Q: What does r²SCAN give for wurtzite zinc sulphide (P63mc) (wurtzite input cell)?
A: The theoretical lowest direct band-gap energy E_dir is 2.777 eV.
As measured, ZnS (P63mc) has a band gap of 3.91 eV (2H, 2 K, gap at Gamma).

Q: What does vdW-DF2 give for CrFeCl4 (Cm)?
A: The density of states within about 0.2 eV of the Fermi energy is 0.638 states/eV per atom, the spin polarization near E_F is -58.12 % and the largest atomic spin magnetic moment is 3.859 μB.

Task: estimate the PBE result for ordered HfS0.5Se1.5 (C2) (remark: doubtful: it includes the strain energy of another functional's geometry).
Answer: formation energy -1.06 eV per atom

Task: estimate the HSEsol result for Mg3O2Te (P-3m1).
Answer: theoretical E_gap 0.00 eV

Q: What does LDA give for HfSnS2Se2 (P3m1) (under 2 GPa pressure)?
A: The theoretical lowest direct band-gap energy E_dir is 1.156 eV.

Task: estimate the HSE06@PBE result for lithium formate monohydrate (LiCH3O3) (-1% (001) biaxial strain).
Answer: theoretical lowest direct band-gap energy E_dir 7.237 eV

Task: estimate the LDA result for B2 CoFe (Pm-3m).
Answer: cell volume per atom 10.5 Å^3/atom
Experimentally, it has a volume of 11.66 Å³/atom (diffraction).

Q: What does PBE give for Ti2CN (R-3m)?
A: The density of states within about 0.2 eV of the Fermi energy is 0.339 states/eV per atom and the average electron speed at the Fermi level is 5.886 10⁵ m/s.